Computed values

When InGaNSb [No. 156] is calculated with PBEsol+D3(BJ), the density of electronic states g(E) within roughly 0.2 eV on either side of the Fermi level is 0.202 states/eV per atom.
When Hf2ZrTiN4 [No. 8] (biaxial ε∥ = -3%, (010) plane) is calculated with DFT-PBE, the density of electronic states g(E) within roughly 0.2 eV on either side of the Fermi level is 0.361 states/eV per atom, the strain energy is 34.35 meV per atom and the mean biaxial stress (tension positive) is -16.83 GPa.
When Ag2CoSn [No. 129] is calculated with WC, the density of electronic states g(E) within roughly 0.2 eV on either side of the Fermi level is 0.460 states/eV per atom.
We ran DFT-PBE on Pd2GeSi [No. 99] (under +1.5% shear between [110] and [001]) and found that its density of electronic states g(E) within roughly 0.2 eV on either side of the Fermi level is 0.253 states/eV per atom, its average electron speed at the Fermi level is 7.310 10⁵ m/s, its strain energy is 0.671 meV per atom and its shearing stress (τ) is 0.915 GPa.
We ran PBE+D3(BJ) on VPbSSe3 [P3m1] (on the lattice of VSnSSe3) and found that its density of electronic states g(E) within roughly 0.2 eV on either side of the Fermi level is 0.569 states/eV per atom, its spin polarisation near the Fermi level is 43.59 % and its largest local magnetic moment (spin contribution) is 1.194 μ_B.
We ran DFT (r2SCAN) on Ru2PtAgAl [No. 107] and found that its density of electronic states g(E) within roughly 0.2 eV on either side of the Fermi level is 1.056 states/eV per atom.
We ran DFT-PBEsol on AuCu3-type LaPb3 (remark: doubtful) and found that its density of electronic states g(E) within roughly 0.2 eV on either side of the Fermi level is 0.645 states/eV per atom and its average electron speed at the Fermi level is 5.145 10⁵ m/s.
When copper indium oxide [No. 156] (biaxial ε∥ = -2.25%, (0001) plane) is calculated with DFT-PBE, the density of electronic states g(E) within roughly 0.2 eV on either side of the Fermi level is 0.455 states/eV per atom, the average electron speed at the Fermi level is 1.854 10⁵ m/s, the strain energy is 8.086 meV per atom and the mean biaxial stress (tension positive) is -4.082 GPa.
We ran DFT-PBEsol on HfTiN2 [No. 164] (remark: doubtful) and found that its density of electronic states g(E) within roughly 0.2 eV on either side of the Fermi level is 0.331 states/eV per atom.
We ran WC on Ta3Ti2C5 [No. 12] and found that its density of electronic states g(E) within roughly 0.2 eV on either side of the Fermi level is 0.302 states/eV per atom.
We ran DFT (LDA) on L10 NiCu [P4/mmm] (+4.5% biaxial strain in the (100) plane) (remark: doubtful) and found that its density of electronic states g(E) within roughly 0.2 eV on either side of the Fermi level is 1.112 states/eV per atom.
We ran SCAN on RbAu5 [P6/mmm] and found that its density of electronic states g(E) within roughly 0.2 eV on either side of the Fermi level is 0.214 states/eV per atom.
We ran DFT (LDA) on NbP [P63/mmc] (started as wurtzite) and found that its density of electronic states g(E) within roughly 0.2 eV on either side of the Fermi level is 0.487 states/eV per atom, its average electron speed at the Fermi level is 4.381 10⁵ m/s and its relative total energy (I41md phase taken as zero) is 517.4 meV per atom.
We ran rSCAN on WC-type NbN [P-6m2] (+1% biaxial strain in the (0001) plane) and found that its density of electronic states g(E) within roughly 0.2 eV on either side of the Fermi level is 0.089 states/eV per atom.
We ran DFT-PBEsol on MgAgAs-type ErNiSb and found that its density of electronic states g(E) within roughly 0.2 eV on either side of the Fermi level is 5.537 states/eV per atom, its average electron speed at the Fermi level is 0.360 10⁵ m/s, its spin polarisation near the Fermi level is -95.55 % and its largest local magnetic moment (spin contribution) is 2.615 μ_B.
We ran DFT-PBEsol on TiWN2 [No. 166] (lattice fixed to that of TiNbN2) and found that its density of electronic states g(E) within roughly 0.2 eV on either side of the Fermi level is 0.542 states/eV per atom and its average electron speed at the Fermi level is 6.111 10⁵ m/s.
We ran AM05 on rock-salt HfN [Fm-3m] and found that its density of electronic states g(E) within roughly 0.2 eV on either side of the Fermi level is 0.298 states/eV per atom and its average electron speed at the Fermi level is 11.10 10⁵ m/s.
When InCu3O2 [No. 166] (pressure: 10 GPa) is calculated with DFT-PBE, the density of electronic states g(E) within roughly 0.2 eV on either side of the Fermi level is 0.135 states/eV per atom.
In the lab, Ni (Fm-3m) shows an ordered moment of 0.62 μB (for Ni, neutron scattering). We ran DFT-PBEsol on Ni [Fm-3m] and found that its density of electronic states g(E) within roughly 0.2 eV on either side of the Fermi level is 1.700 states/eV per atom, its average electron speed at the Fermi level is 2.829 10⁵ m/s, its spin polarisation near the Fermi level is -79.48 % and its largest local magnetic moment (spin contribution) is 0.718 μ_B.
In experiments on unstrained MnO2 (P42/mnm), the ordered moment is 2.34 μB (for Mn). We ran DFT-PBE on β-manganese dioxide [No. 136] (biaxial ε∥ = -1%, (100) plane) and found that its density of electronic states g(E) within roughly 0.2 eV on either side of the Fermi level is 0.183 states/eV per atom, its largest local magnetic moment (spin contribution) is 2.494 μ_B, its strain energy is 0.980 meV per atom and its mean biaxial stress (tension positive) is -1.764 GPa.
When W2MoSi6 [C2/m] (+1% biaxial strain in the (010) plane, other dimensions held) is calculated with DFT-PBEsol, the density of electronic states g(E) within roughly 0.2 eV on either side of the Fermi level is 0.093 states/eV per atom, the strain energy is 4.737 meV per atom and the mean biaxial stress (tension positive) is 5.605 GPa.
When Ca2Mg2HfScGe4 [No. 38] is calculated with DFT (r2SCAN), the density of electronic states g(E) within roughly 0.2 eV on either side of the Fermi level is 0.325 states/eV per atom.
When InAgF2Cl2 [No. 99] (pressure: 3 GPa) is calculated with LDA (VWN), the density of electronic states g(E) within roughly 0.2 eV on either side of the Fermi level is 0.205 states/eV per atom.
We ran DFT-PBE on NiPdGeSi [No. 6] (lattice fixed to that of PtPdGeSi) and found that its density of electronic states g(E) within roughly 0.2 eV on either side of the Fermi level is 0.338 states/eV per atom.